Computed values

PBE+D3(BJ) gives Bi2InSbS6 (Cm) a cell length a of 14.46 Å, a unit cell dimension b of 3.804 Å, a c of 8.635 Å, a crystal density of 5.947 g/cc, an average nearest-neighbour interatomic distance of 2.574 Å and a lattice angle β of the conventional cell of 95.11 deg.

PBE predicts that the P_Si defect (next to 3 Ge and 1 Si) in GeSi₃ (R3m, #160) (+1.5% equibiaxial strain in (0001) ∥ cubic {111}, replacing 1 in every 21) has a cell length a of 3.978 Å, a c of 18.98 Å, a mean distance between the dopant and its 4 nearest neighbours of 2.420 Å and a ΔV_atom/V_atom of -0.549 %.

MACE-MPA-0+D3(BJ) (machine-learned potential) gives In₃Sb₃SeTe₅S₃ (Cm, #8) a mean atomic volume of 28 Å^3/atom.

PET-OMat-S (machine-learned potential) gives rock-salt indium arsenide a heat of formation of 0.0 eV per atom. In the lab, InAs (F-43m) shows a formation enthalpy of -59.99 kJ/mol (298 K, tin solution calorimetry).

r²SCAN+rVV10 predicts that an atomically thin sheet of Bi₄S₃Te₃ (C2/m, #12) (2 ML) has a conduction band minimum below the vacuum level of 5.0 eV.

PBE gives alpha-magnesium hydride(100) (P4₂/mnm, #136) (13.5-Å-thick slab) a VBM depth below vacuum of 6.1 eV.

PBEsol gives Cd₃SeS₂(110) (Cmc2₁, #36) (6.3-Å-thick slab) a specific surface energy of 0.4 J/m².

PBEsol gives Co₃Fe (Pm3̄m, #221) a magnetization M of 1.9 μ_B/atom.

PBEsol predicts that the Cᵢ⁰ defect in HfZr₃CN₃ (R3m, #160) (32-atom supercell) has a near-Fermi-level density of states (DOS, window half-width ≈ 0.4 eV) of 0.286 states/eV per atom.

optB86b-vdW predicts that the Bi_Ge defect in GeSi₅ (C2/m, #12) (substituted fraction x = 1/6) has a calculated E_gap (HOMO-LUMO) of 0.000 eV.

LDA predicts that RbNaF₂(110) (P4/mmm, #123) (13.2-Å-thick slab) has a VBM depth below vacuum of 5.9 eV.

LDA gives the (100) surface of TiTaSi4 (Pmma) (7.1 Å film) an average nearest-neighbour interatomic distance of 2.449 Å, a slab thickness d between the centres of the outermost atoms of 5.641 Å and a shortest interatomic distance of 2.336 Å.